DFT results

Chlorine replacing fluorine (next to 2 Cd) in ordered RbMg0.5Cd0.5F3 in #123 (sublattice concentration 1/18) was studied in HSE, where its calculated largest spacing between adjacent energy levels near the Fermi level equals 6.279 eV and its calculated HOMO-LUMO energy gap ΔEHL equals 6.279 eV. Within HISS, zinc-blende BeSe in F-43m is found to have a calculated largest spacing between adjacent energy levels near the Fermi level of 3.849 eV and a calculated HOMO-LUMO energy gap ΔEHL of 3.849 eV. In the lab, it shows a band gap of 4.0 eV. Within r²SCAN, iridium triarsenide in #204 is found to have a calculated largest spacing between adjacent energy levels near the Fermi level of 0.392 eV and a calculated HOMO-LUMO energy gap ΔEHL of 0.392 eV. Within r2SCAN+rVV10, Cr substituting for S in GaS in R-3m (7.14% Cr) is found to have a calculated largest spacing between adjacent energy levels near the Fermi level of 0.564 eV and a calculated HOMO-LUMO energy gap ΔEHL of 0.000 eV. In the lab, GaS (3-layer polytype, R-3m) shows a band gap of 2.55 eV (film, room-temperature photoluminescence). Arsenic replacing sulfur (next to 1 Sb) in Rb2Ba3Cu2Sb2S10 in #2 (sublattice concentration 1/20) was studied in vdW-DF2 (remark: doubtful), where its calculated largest spacing between adjacent energy levels near the Fermi level equals 0.866 eV. A neutral oxygen vacancy (site 5 of 5) in H4MnPO5F in #2 (24-site supercell) was studied in N12-SX, where its calculated largest spacing between adjacent energy levels near the Fermi level equals 3.995 eV, its calculated HOMO-LUMO energy gap ΔEHL equals 3.995 eV, its net μ_spin per cell equals 10 Bohr magnetons and its largest single-site spin moment (m_max) equals 4.563 Bohr magnetons. Within rMS-RPBEl, magnesium metavanadate in #15 is found to have a calculated largest spacing between adjacent energy levels near the Fermi level of 3.145 eV and a calculated HOMO-LUMO energy gap ΔEHL of 3.145 eV. Si substituting for N (site 1 of 3) in InGa3Al2N6 in C2 (1 in 18) was studied in DSH (remark: doubtful), where its calculated largest spacing between adjacent energy levels near the Fermi level equals 1.593 eV. Titanium replacing lutetium in LuO2 in #12 (sublattice concentration 1/8) was studied in HSE, where its calculated largest spacing between adjacent energy levels near the Fermi level equals 1.471 eV, its calculated HOMO-LUMO energy gap ΔEHL equals 0.000 eV, its net μ_spin per cell equals 1 Bohr magnetons and its largest single-site spin moment (m_max) equals 0.255 Bohr magnetons. CsCdVCl6 in #149 was studied in HSE (remark: doubtful), where its calculated largest spacing between adjacent energy levels near the Fermi level equals 2.883 eV. Within HSE, a neutral sodium vacancy in K2NaInBr4 in #10 (32-site supercell) is found to have a calculated largest spacing between adjacent energy levels near the Fermi level of 3.346 eV, a calculated HOMO-LUMO energy gap ΔEHL of 0.000 eV, a net μ_spin per cell of 1 Bohr magnetons and a largest single-site spin moment (m_max) of 0.097 Bohr magnetons. Within SCAN+rVV10, a neutral potassium vacancy in RbKCaH4 in #107 (35-site supercell) is found to have a calculated largest spacing between adjacent energy levels near the Fermi level of 3.817 eV and a calculated HOMO-LUMO energy gap ΔEHL of 0.000 eV. Within HSE06+D3(BJ), a neutral cadmium antisite on the tin site in CdSnZnO3 in #11 (24-site supercell) is found to have a calculated largest spacing between adjacent energy levels near the Fermi level of 1.602 eV and a calculated HOMO-LUMO energy gap ΔEHL of 1.602 eV. A neutral Li vacancy (site 2 of 6) in Li6CuB4O10 in P1 (42-atom cell) was studied in HSE (remark: doubtful), where its calculated largest spacing between adjacent energy levels near the Fermi level equals 2.154 eV. Phosphorus replacing sulfur (next to 1 Cr and 2 In) in a sheet of InCrS3 (sublattice concentration 1/12) was studied in HSE, where its calculated largest spacing between adjacent energy levels near the Fermi level equals 0.728 eV, its net μ_spin per cell equals 11 Bohr magnetons and its largest single-site spin moment (m_max) equals 3.103 Bohr magnetons. A neutral La-on-K antisite (site 2 of 2) in RbK2LaI6 in R3 (30-atom cell) was studied in rev-vdW-DF2, where its calculated largest spacing between adjacent energy levels near the Fermi level equals 2.938 eV and its calculated HOMO-LUMO energy gap ΔEHL equals 0.274 eV.